Simulation summary

r2SCAN predicts that rhombohedral Li2Pd2Al in R-3m has a heat of formation of -0.6 eV per atom. r²SCAN+rVV10 predicts that rhombohedral Sr2NI in R-3m has a mean refractive index change per unit pressure of 9.12 10⁻³ per GPa, a largest stress-optical coefficient of 8.4 per TPa, a maximum acousto-optic figure of merit M_2 for longitudinal waves of 3.66 10⁻¹⁵ s³/kg and a largest Brillouin scattering figure of merit n⁷p²/ρv of 172 10⁻⁹ m² s/kg. r²SCAN+rVV10 gives Cs2PdC2 in P-3m1 a magnetic moment per atom of 0.0 μB per atom. r2SCAN predicts that monoclinic AgP8I in Pm has a heat of formation of 0.0 eV per atom. phonons alone in r²SCAN, at 300 K gives tetragonal CaNi2Ge2 in I4/mmm an electronic mean free path ℓ at T = 300 K calculated with r²SCAN of 6.1 nm. DD-r²SCANH with spin-orbit coupling predicts that chalcopyrite CdSiAs2 has a calculated energy gap of 1.4 eV. When it is measured, the band gap is 1.6 eV. r2SCAN predicts that orthorhombic V2WOs2Si in Cmmm has a magnetic moment per atom of 0.0 μB per atom. r²SCAN+rVV10 predicts that rhombohedral Y2RuCl2 in R-3m (remark: the magnetic order is undecided) has an E(lowest non-FM order) − E(FM) of -0.1 meV per magnetic atom.